compound	symmetry	case	functional	remark	result	experimental value
Al	-	16 GPa	r²SCAN	-	density of states within about 0.2 eV of the Fermi level 0.300 states/eV per atom; mean Fermi velocity 16.05 10⁵ m/s; melting point 2021 K	Al (Fm-3m) at ambient pressure: melting point 660 °C, or 933 K (99% purity)
tetragonal RbAlH4	I-4m2	-	HSE06@PBE	-	calculated smallest direct gap 5.353 eV	-
orthorhombic V2O5	Cmcm	-	PBE+D3(BJ)	-	volume 14.4 Å³ per atom	V2O5 (Pmmn): volume 12.65 Å³/atom (diffraction)
trigonal Zn3SSeTe	P3m1	-0.5% equibiaxial strain in (0001)	GGA-PBEsol	-	energy relative to the unstrained cell 0.543 meV/atom; mean in-plane stress, positive in tension -0.621 GPa	-
hexagonal HfN	P63/mmc	-	SCAN	-	calculated band gap 0.00 eV	HfN (Fm-3m): band gap 0 eV (a metal, no gap)
tetragonal YbPd2Pb2	I4/mmm	4.5 GPa	PW91	-	calculated band gap 0.00 eV	-
cubic Nb4CN3	Pm-3m	-	GGA-PBE	doubtful	density of states within about 0.2 eV of the Fermi level 0.515 states/eV per atom	-
hexagonal InN	P-6m2	-	GFN1-xTB (tight binding)	doubtful: the cell is unstable against strain in DFT	bulk modulus 108 GPa	InN (wurtzite, P63mc): bulk modulus 126 GPa
ScAlN2	P4/mmm	-0.8% biaxial strain in the (110) plane	r²SCAN	-	calculated band gap 1.10 eV	-
InAsS2	P-6m2	-	rVV10	-	volume 24.5 Å³ per atom	-
Mg4SSeTe2	Pm	at 1.5 GPa	GGA-PBE	-	hole mass (harmonic mean over directions) 0.624 m_e	-
HfTiSe4	Pc	-	SevenNet-0 (machine-learned potential)	without LO-TO splitting	highest zone-center phonon 230 cm⁻¹	-
V2AlC MAX phase	P63/mmc	+2% equibiaxial strain in (0001)	PET-OMAD-S (machine-learned potential)	-	volume 12.0 Å³ per atom	-
Ga4AlP4As	Imm2	+1.6% biaxial strain in the (001) plane	GGA-PBEsol	-	hole mass (harmonic mean over directions) 0.202 m_e; energy relative to the unstrained cell 4.053 meV/atom; mean in-plane stress, positive in tension 2.014 GPa	-
Ge3Si	P3m1	-	HSE	-	calculated smallest direct gap 0.970 eV	-
orthorhombic Pb2ZrTiO6	Amm2	-	GGA-PBEsol	without LO-TO splitting	highest zone-center phonon 786 cm⁻¹	-
Sn3Ge4Si3	Cm	-	r²SCAN	-	lattice constant a 7.192 Å; lattice constant b 4.152 Å; lattice constant c 17.18 Å; density 4.778 g/cm³; mean distance to the nearest neighbour 2.492 Å; β of the conventional cell 98.02 °	-
CdBi2SnS6	-	free-standing 2D crystal	optB88-vdW	-	calculated smallest direct gap 1.051 eV	-
hexagonal LiCo6P4	P-6m2	+1.5% equibiaxial strain in (10-10)	PET-OMAD-S (machine-learned potential)	-	volume 11.0 Å³ per atom	-
hexagonal CoSb6S2	P-62m	-	PET-OMat-S (machine-learned potential)	without LO-TO splitting	highest zone-center phonon 158 cm⁻¹	-
Ga2Al3N2As3	R3m	-	PET-MAD-S 1.6 (machine-learned potential)	-	shear modulus (Hill average) 47.61 GPa; Young's modulus (Hill average) 122.4 GPa; elastic constant C11 148.2 GPa; elastic constant C12 63.61 GPa; elastic constant C13 54.99 GPa; elastic constant C33 218.6 GPa	-
monoclinic SnSSe	C2	-	r²SCAN	-	volume 25.4 Å³ per atom	-
cubic HfSiO4	F-43m	-	GW (G₀W₀@LDA)	-	calculated smallest direct gap 7.363 eV	-
Ba2OTe	R-3m	-	GGA-PBE	-	hole mass (harmonic mean over directions) 0.459 m_e	-